Task: estimate the r2SCAN meta-GGA result for LiAgAl2Se4 (space group #121) (+5.4% [110]/[001] shear strain) (remark: without LO-TO splitting).
Answer: highest optical phonon frequency at Γ 410 1/cm

Task: estimate the r2SCAN meta-GGA result for NbW3RuC5 (space group #156).
Answer: ρ(300 K) 41.6 μΩ-cm

Q: What does HSE12s give for Ca3GaO (space group #221)?
A: The cell volume per atom is 22.0 Å3/atom.

Q: What does PET-OMat-S (machine-learned potential) give for HfWTi2C4 (space group #47)?
A: The bulk modulus is 270 GPa.

Task: estimate the PBEsol+D3(BJ) result for MgHgO2 (space group C2/c) (remark: doubtful: it includes the strain energy of another functional's geometry).
Answer: E_form -1.61 eV atom⁻¹

Task: estimate the HSE06+D3(BJ) result for tetradymite-type Hf2PTe2 (space group #166).
Answer: density of states N(E) averaged over approximately EF ± 0.2 eV 0.279 states/eV per atom

Task: estimate the r2SCAN meta-GGA result for Ba2SrO3 (space group #164).
Answer: bulk modulus 81 GPa

Q: What does SG4 give for Ta2CuRuNi2Ga2 (space group #21)?
A: The cell volume per atom is 13.6 Å3/atom.

Task: estimate the MS-PBEl result for Nb3WB4 (space group Cm).
Answer: density of states N(E) averaged over approximately EF ± 0.2 eV 0.277 states/eV per atom

Task: estimate the r2SCAN meta-GGA result for TaRhNiCu (space group #119).
Answer: ρph(300 K) in the ab plane 16.40 μΩ-cm, phonon contribution to the c-axis resistivity at room temperature 7.644 μΩ-cm, electron-phonon coupling parameter 0.222 and electronic mean free path ℓ at room temperature 9.916 nm

In the lab, AgAlO2 (Pna21) shows an optical gap of 2.8 eV (give or take 0.1, at an unstated temperature, by diffuse reflectance, on a powder).
Q: What does HSE06 hybrid DFT give for AgAlO2 (space group #194)?
A: The theoretical VBM–CBM gap is 2.88 eV.

Task: estimate the DFT (PBEsol) result for TiMoPtAl (space group #47).
Answer: density of states N(E) averaged over approximately EF ± 0.2 eV 0.854 states/eV per atom, Fermi velocity averaged over the Fermi surface 3.130 10⁵ m/s, shear modulus (VRH average) 77.29 GPa, E_Hill 205.6 GPa, direction-averaged ωp 4.687 eV and product of resistivity and electron mean free path, averaged over directions 8.686 10⁻¹⁶ Ω m²